Calculated properties

[PET-OMAD-S (machine-learned potential)] zinc-blende aluminum phosphide (F4̄3m): Poisson's ratio (Voigt–Reuss–Hill average) = 0.279, speed of sound (longitudinal, polycrystalline) = 7.711 km s⁻¹, vt (polycrystal) = 4.267 km s⁻¹, Debye temperature from elastic wave velocities = 517.4 K [measured: Debye temperature 687 K (300 K)]
[DFT (PBEsol)] AuSb2 (Pa-3), at 2 GPa: Poisson's ratio (Voigt–Reuss–Hill average) = 0.359, speed of sound (longitudinal, polycrystalline) = 3.702 km s⁻¹, vt (polycrystal) = 1.736 km s⁻¹, Debye temperature from elastic wave velocities = 201.2 K [measured: AuSb2 (Pa-3) at ambient pressure: Debye temperature 152 K (from 197Au recoil-free fraction, Mössbauer recoil-free fraction)]
[DFT (PBEsol)] antifluorite sodium sulfide (Fm3̄m): Poisson's ratio (Voigt–Reuss–Hill average) = 0.245, speed of sound (longitudinal, polycrystalline) = 5.354 km s⁻¹, vt (polycrystal) = 3.112 km s⁻¹, Debye temperature from elastic wave velocities = 362.3 K
[DFT (PBEsol)] boron nitride (F4̄3m), -1% biaxial strain parallel to (001): Poisson's ratio (Voigt–Reuss–Hill average) = 0.130, speed of sound (longitudinal, polycrystalline) = 16.25 km s⁻¹, vt (polycrystal) = 10.60 km s⁻¹, Debye temperature from elastic wave velocities = 1927 K [measured: unstrained BN (cubic, F-43m): Poisson's ratio 0.12 (polycrystal, 298 K); unstrained BN (zinc blende, F-43m): longitudinal speed of sound 16000 m/s (orientational average, inelastic X-ray scattering); unstrained BN (zincblende, F-43m): transverse speed of sound 10780 m/s, or 10.78 km/s (orientational average, from measured elastic moduli), Debye temperature 1700 K]
[DFT (r2SCAN)] intermetallic HfZn₃ (Fm3̄m): Poisson's ratio (Voigt–Reuss–Hill average) = 0.365, speed of sound (longitudinal, polycrystalline) = 3.959 km s⁻¹, vt (polycrystal) = 1.827 km s⁻¹, Debye temperature from elastic wave velocities = 244.7 K
[DFT (PBEsol)] intermetallic SrHg (Pm3̄m): Poisson's ratio (Voigt–Reuss–Hill average) = 0.283, speed of sound (longitudinal, polycrystalline) = 2.668 km s⁻¹, vt (polycrystal) = 1.469 km s⁻¹, Debye temperature from elastic wave velocities = 156.5 K
[DFT (r2SCAN)] IrCu (Pmmn): Poisson's ratio (Voigt–Reuss–Hill average) = 0.329, speed of sound (longitudinal, polycrystalline) = 4.696 km s⁻¹, vt (polycrystal) = 2.373 km s⁻¹, Debye temperature from elastic wave velocities = 335.3 K
[DFT (PBEsol)] zinc-blende mercury telluride: Poisson's ratio (Voigt–Reuss–Hill average) = 0.349, speed of sound (longitudinal, polycrystalline) = 2.780 km s⁻¹, vt (polycrystal) = 1.337 km s⁻¹, Debye temperature from elastic wave velocities = 137.4 K [measured: Poisson's ratio 0.35 (290 K, Hill average from single-crystal stiffnesses), longitudinal speed of sound 2.76 km/s (298 K), Debye temperature 141 K (sphalerite)]
[DFT (r2SCAN)] ordered Nb₀.₅Ta₀.₅W (Cmm2): Poisson's ratio (Voigt–Reuss–Hill average) = 0.341, speed of sound (longitudinal, polycrystalline) = 4.788 km s⁻¹, vt (polycrystal) = 2.353 km s⁻¹, Debye temperature from elastic wave velocities = 307.0 K
[PET-OMAD-S (machine-learned potential)] magnesium silver antimonide (F4̄3m): Poisson's ratio (Voigt–Reuss–Hill average) = 0.387, speed of sound (longitudinal, polycrystalline) = 3.630 km s⁻¹, vt (polycrystal) = 1.561 km s⁻¹, Debye temperature from elastic wave velocities = 185.9 K [measured: MgAgSb (I-4c2): transverse speed of sound 1.715 km/s; MgAgSb (phase not stated): longitudinal speed of sound 3708 m/s (polycrystal)]
[DFT (PBEsol)] antifluorite sodium selenide, under 0.5 GPa: Poisson's ratio (Voigt–Reuss–Hill average) = 0.265, speed of sound (longitudinal, polycrystalline) = 4.207 km s⁻¹, vt (polycrystal) = 2.378 km s⁻¹, Debye temperature from elastic wave velocities = 268.4 K
[DFT (PBEsol)] Mo2CoNi (Pmmm): Poisson's ratio (Voigt–Reuss–Hill average) = 0.301, speed of sound (longitudinal, polycrystalline) = 6.568 km s⁻¹, vt (polycrystal) = 3.503 km s⁻¹, Debye temperature from elastic wave velocities = 500.6 K
[DFT (PBEsol)] vacancy-ordered double perovskite rubidium hexachloroplatinate (Fm3̄m): Poisson's ratio (Voigt–Reuss–Hill average) = 0.260, speed of sound (longitudinal, polycrystalline) = 2.493 km s⁻¹, vt (polycrystal) = 1.421 km s⁻¹, Debye temperature from elastic wave velocities = 157.0 K
[PET-OMAD-S (machine-learned potential)] silver (Fm3̄m): Poisson's ratio (Voigt–Reuss–Hill average) = 0.339, speed of sound (longitudinal, polycrystalline) = 3.930 km s⁻¹, vt (polycrystal) = 1.940 km s⁻¹, Debye temperature from elastic wave velocities = 254.2 K [measured: Poisson's ratio 0.38 (298 K), longitudinal speed of sound 3.65 km/s (isotropic), transverse speed of sound 1.59 km/s (polycrystal, 293 K), Debye temperature 225 K (compiled low-temperature limit)]
[DFT (PBEsol)] C2 Si1 Zr1 (P3m1), +2.4% axial strain in the [112̄0] direction: Poisson's ratio (Voigt–Reuss–Hill average) = 0.347, speed of sound (longitudinal, polycrystalline) = 7.169 km s⁻¹, vt (polycrystal) = 3.471 km s⁻¹, Debye temperature from elastic wave velocities = 490.6 K
[DFT (PBEsol)] rock-salt RbF (Fm-3m): Poisson's ratio (Voigt–Reuss–Hill average) = 0.286, speed of sound (longitudinal, polycrystalline) = 3.499 km s⁻¹, vt (polycrystal) = 1.916 km s⁻¹, Debye temperature from elastic wave velocities = 226.8 K [measured: Poisson's ratio 0.303 (rock salt, single crystal, 300 K, Hill average from single-crystal constants, ultrasonic pulse), longitudinal speed of sound 3.42 km/s (rock salt, polycrystal), transverse speed of sound 1.828 km/s (rock salt, 295 K, Hill average of single-crystal constants, ultrasonic pulse), Debye temperature 212 K (NaCl structure, 298 K, from elastic constants)]
[DFT (PBEsol)] face-centered cubic lithium: Poisson's ratio (Voigt–Reuss–Hill average) = 0.328 [measured: Li (phase not stated): Poisson's ratio 0.359 (83 K)]
[DFT (PBEsol)] zinc-blende magnesium sulfide: Poisson's ratio (Voigt–Reuss–Hill average) = 0.358, speed of sound (longitudinal, polycrystalline) = 6.289 km s⁻¹, vt (polycrystal) = 2.960 km s⁻¹, Debye temperature from elastic wave velocities = 351.2 K
[DFT (PBEsol)] zinc-blende ZnSe (F4̄3m), under 2 GPa: Poisson's ratio (Voigt–Reuss–Hill average) = 0.331, speed of sound (longitudinal, polycrystalline) = 4.522 km s⁻¹, vt (polycrystal) = 2.275 km s⁻¹, Debye temperature from elastic wave velocities = 272.4 K [measured: ZnSe (F-43m) at ambient pressure: Poisson's ratio 0.29, longitudinal speed of sound 4.27 km/s (298 K), transverse speed of sound 2.46 km/s, Debye temperature 278.5 K (from elastic constants, ultrasonic elastic constants at low temperature)]
[PET-OMAD-S (machine-learned potential)] rock-salt BaTe (Fm-3m): Poisson's ratio (Voigt–Reuss–Hill average) = 0.278, speed of sound (longitudinal, polycrystalline) = 3.114 km s⁻¹, vt (polycrystal) = 1.728 km s⁻¹, Debye temperature from elastic wave velocities = 165.0 K
[DFT (PBEsol)] potassium hydride (Fm3̄m): Poisson's ratio (Voigt–Reuss–Hill average) = 0.199, speed of sound (longitudinal, polycrystalline) = 4.427 km s⁻¹, vt (polycrystal) = 2.713 km s⁻¹, Debye temperature from elastic wave velocities = 318.2 K
[DFT (PBEsol)] rock-salt lead telluride: Poisson's ratio (Voigt–Reuss–Hill average) = 0.248, speed of sound (longitudinal, polycrystalline) = 3.130 km s⁻¹, vt (polycrystal) = 1.812 km s⁻¹, Debye temperature from elastic wave velocities = 185.9 K [measured: Poisson's ratio 0.27 (cubic, 293 K, polycrystal average from single-crystal data), longitudinal speed of sound 2807 m/s, or 2.807 km/s, transverse speed of sound 1610 m/s (rock-salt, ultrasonic), Debye temperature 130 K (calorimetric)]
[DFT (PBEsol)] magnesium silver arsenide MgAgAs (F4̄3m): Poisson's ratio (Voigt–Reuss–Hill average) = 0.418
[DFT (PBEsol)] diamond cubic silicon (Fd3̄m), under 8 GPa: Poisson's ratio (Voigt–Reuss–Hill average) = 0.287, speed of sound (longitudinal, polycrystalline) = 9.145 km s⁻¹, vt (polycrystal) = 4.996 km s⁻¹, Debye temperature from elastic wave velocities = 625.8 K [measured: Si (Fd-3m) at ambient pressure: longitudinal speed of sound 9101 m/s, transverse speed of sound 5.41 km/s, Debye temperature 630 K (approximate value); Si (diamond, Fd-3m) at ambient pressure: Poisson's ratio 0.22 (single crystal)]
[DFT (PBEsol)] antifluorite K2PtCl6 (Fm-3m): Poisson's ratio (Voigt–Reuss–Hill average) = 0.276, speed of sound (longitudinal, polycrystalline) = 2.773 km s⁻¹, vt (polycrystal) = 1.542 km s⁻¹, Debye temperature from elastic wave velocities = 173.8 K
[DFT (PBEsol)] zinc-blende magnesium telluride: Poisson's ratio (Voigt–Reuss–Hill average) = 0.355, speed of sound (longitudinal, polycrystalline) = 3.708 km s⁻¹, vt (polycrystal) = 1.756 km s⁻¹, Debye temperature from elastic wave velocities = 182.7 K
[DFT (PBE)] rock-salt potassium fluoride: Poisson's ratio (Voigt–Reuss–Hill average) = 0.262, speed of sound (longitudinal, polycrystalline) = 4.645 km s⁻¹, vt (polycrystal) = 2.636 km s⁻¹, Debye temperature from elastic wave velocities = 322.1 K [measured: Poisson's ratio 0.275 (isotropic average of measured elastic constants), longitudinal speed of sound 4.63 km/s (rock salt, polycrystal), transverse speed of sound 2.609 km/s (rock salt, 298 K, Hill average of single-crystal constants, ultrasonic pulse), Debye temperature 333 K (rocksalt, calorimetric, low-temperature limit)]
[DFT (r2SCAN)] cesium auride (Pm3̄m): Poisson's ratio (Voigt–Reuss–Hill average) = 0.256, speed of sound (longitudinal, polycrystalline) = 1.882 km s⁻¹, vt (polycrystal) = 1.078 km s⁻¹, Debye temperature from elastic wave velocities = 105.0 K [measured: Debye temperature 72 K (CsCl type, from Moessbauer data, at 1 bar, Au-197 Moessbauer)]
[DFT-LDA] intermetallic RhAl₃ (Pm3̄m): Poisson's ratio (Voigt–Reuss–Hill average) = 0.348, speed of sound (longitudinal, polycrystalline) = 6.375 km s⁻¹, vt (polycrystal) = 3.077 km s⁻¹, Debye temperature from elastic wave velocities = 428.1 K
[DFT (PBE)] 3C-SiC (F-43m): Poisson's ratio (Voigt–Reuss–Hill average) = 0.160, Vickers hardness (empirical model) = 28.23 GPa, speed of sound (longitudinal, polycrystalline) = 12.07 km s⁻¹, vt (polycrystal) = 7.678 km s⁻¹, Debye temperature from elastic wave velocities = 1148 K [measured: Poisson's ratio 0.16 (β, cubic, polycrystal, chemical vapor deposited), microindentation hardness 2500 kgf/mm² (β, cubic), longitudinal speed of sound 11.2 km/s (cubic), Debye temperature 1200 K (3C, quoted as acoustic-phonon Debye temperature, approximate); SiC (phase not stated): transverse speed of sound 7640 m/s (ceramic, density 3.1 g/cm3, acoustic microscopy pulse echo)]
[DFT (r2SCAN)] TiTaW2 (Cmm2): Poisson's ratio (Voigt–Reuss–Hill average) = 0.368, speed of sound (longitudinal, polycrystalline) = 4.502 km s⁻¹, vt (polycrystal) = 2.057 km s⁻¹, Debye temperature from elastic wave velocities = 270.8 K
[PET-OMAD-S (machine-learned potential)] antifluorite potassium sulfide: Poisson's ratio (Voigt–Reuss–Hill average) = 0.267, speed of sound (longitudinal, polycrystalline) = 4.248 km s⁻¹, vt (polycrystal) = 2.394 km s⁻¹, Debye temperature from elastic wave velocities = 247.5 K